Calculated properties

Q: What does HSEsol give for Mg5ZnS2Te4 (P3m1) ((0001) biaxial strain, ε = +2.4%)?
A: The average volume per atom is 29.3 Å^3/atom.

Task: estimate the DFT-LDA result for Ca6SeS5 (P-62m).
Answer: harmonic mean of the directional hole effective masses 0.431 m₀, polycrystalline shear modulus in the Voigt-Reuss-Hill approximation 40.95 GPa, polycrystalline Young's modulus (Hill) 102.0 GPa, C11 112.9 GPa and C12 46.59 GPa

Task: estimate the DFT-LDA result for ordered Sn0.2Ge0.4Si0.4 (Imm2) (remark: doubtful: the gap is so narrow that the bands may be crossed or inverted).
Answer: theoretical minimum direct band gap 0.074 eV

Q: What does r2SCAN+rVV10 give for Rh2Ni2Mg3In (Fmmm) (+1.5% biaxial strain in the (100) plane)?
A: The DOS within ~0.2 eV of EF is 0.226 states/eV per atom, the strain energy per atom is 3.865 meV per atom and the mean in-plane stress σ∥ (positive = tensile) is 2.880 GPa.

Q: What does DFT (PBEsol) give for scheelite-type BaMoO4 (I41/a) (-0.75% biaxial strain in the (001) plane)?
A: The static dielectric constant ε0 is 10.1.
In the lab, unstrained BaMoO4 (I41/a) shows a static permittivity of 9.3 (ceramic, microwave frequency).

Q: What does r2SCAN+SOC give for Ba2SrMgS4 (P2/m)?
A: The theoretical minimum direct band gap is 2.526 eV.

Q: What does hybrid DFT (HSE06) give for NaSr4B3N6 (Im-3m)?
A: The theoretical band gap is 3.03 eV.

Q: What does DFT (r2SCAN) give for CaLa2ZrO6 (R3)?
A: The average volume per atom is 15.0 Å^3/atom.

Q: What does GAM give for ZnCdSb4 (Pc)?
A: The me* is 0.11 m₀.

Task: estimate the MS1 result for Ge2NiCl6 (P-3).
Answer: total magnetic moment per atom 0.22 μB/atom

Q: What does PBEsol0 give for Bi2O2S (P-3m1)?
A: The average volume per atom is 17.9 Å^3/atom.

Task: estimate the DFT (PBEsol) result for AlVO4 (C2/m) (remark: without LO-TO splitting).
Answer: ω_max(Γ) 992 cm⁻¹

Task: estimate the BEEF-vdW result for CuAu-type In0.5Ga0.5P.
Answer: theoretical band gap 0.76 eV
When In0.5Ga0.5P (alloy, F-43m) is measured, the band gap is 1.9 eV (295 K).

Q: What does DFT-LDA give for MgZn3Hg2S5Se (Cm)?
A: The average volume per atom is 21.6 Å^3/atom.

Task: estimate the r2SCAN+rVV10 result for C15 TaV2 (Fd-3m).
Answer: DOS within ~0.2 eV of EF 1.561 states/eV per atom

Task: estimate the PET-OMat-S (machine-learned potential) result for cubic pyrochlore Ca2Ta2O7 (7.5 GPa).
Answer: average volume per atom 12.7 Å^3/atom
Experimentally, Ca2Ta2O7 (Fd-3m) at ambient pressure has a volume of 12.67 Å³/atom (diffraction).

Q: What does PBEsol+SOC give for TaTi3C2N2 (P-6m2) (remark: doubtful: it includes the strain energy of another functional's geometry)?
A: The ΔHf is -1.22 eV/atom.

Task: estimate the DFT (r2SCAN) result for Li5AgCu4 (Cmmm).
Answer: ΔHf -0.02 eV/atom

Task: estimate the hybrid DFT (HSE06) result for Ni2Cu2InSn (I4mm).
Answer: ΔHf -0.08 eV/atom

Task: estimate the DSH+SOC result for ordered Ba0.5Sr0.5SnN2 (I-4) (ε = +1% along [110], all other strain components zero).
Answer: theoretical band gap 2.61 eV

Q: What does M05-2X give for ordered Cs0.5Na0.5MgBi (P4mm)?
A: The theoretical band gap is 2.72 eV.

Task: estimate the DFT (PBEsol) result for SnPbAuI7 (P1) (remark: without LO-TO splitting).
Answer: ω_max(Γ) 187 cm⁻¹

Task: estimate the DFT (r2SCAN) result for AlB2-type MnB2 (ε_[1-100] = +0.75%, uniaxial).
Answer: average volume per atom 7.9 Å^3/atom
Experiment gives unstrained MnB2 (P6/mmm) a volume of 7.92 Å³/atom (diffraction).

Q: What does PBEsol+SOC give for MgVO3 (Cmcm) ((100) biaxial strain, ε = +1.6%)?
A: The highest spin moment of any atom is 0.993 μ_B and the largest orbital moment magnitude on any atom is 0.012 μ_B.

Q: What does HISS give for LiZn2GaSe4 (I-42m) (remark: without LO-TO splitting)?
A: The ω_max(Γ) is 363 cm⁻¹.

Q: What does optB86b-vdW give for PdAuAgIn (I-4m2) ((100) biaxial strain, ε = -3.6%)?
A: The DOS within ~0.2 eV of EF is 0.354 states/eV per atom and the Fermi-surface average of vF is 10.13 10⁵ m/s.

Q: What does WC give for BaMnRhP2 (I-4m2)?
A: The DOS within ~0.2 eV of EF is 0.529 states/eV per atom.

Q: What does DFT (r2SCAN) give for Cu2CdGeSe3Te (Cm)?
A: The average volume per atom is 24.4 Å^3/atom.

Q: What does PBEsol+DMFT give for ScPdGa5 (P4/mmm)?
A: The maximum long-time d-shell magnetic moment in the paramagnetic phase is 0.000 μ_B, the maximum short-time (τ = 0) d-shell moment is 0.769 μ_B and the quasiparticle mass enhancement factor m*/mb is 1.003.

Q: What does PET-OMat-S (machine-learned potential) give for Rb2SnCl6 (P-3m1)?
A: The average volume per atom is 32.7 Å^3/atom.
Experimentally, Rb2SnCl6 (Fm-3m) has a volume of 28.94 Å³/atom (diffraction).

Q: What does rVV10 give for Ti3S2Se3Te (P3m1) (+3.6% shear strain between [11-20] and [1-100])?
A: The DOS within ~0.2 eV of EF is 0.389 states/eV per atom, the strain energy per atom is 3.563 meV per atom and the shear stress is 1.395 GPa.

Task: estimate the hybrid DFT (HSE06) result for YPd2Al (P63/mmc).
Answer: DOS within ~0.2 eV of EF 0.507 states/eV per atom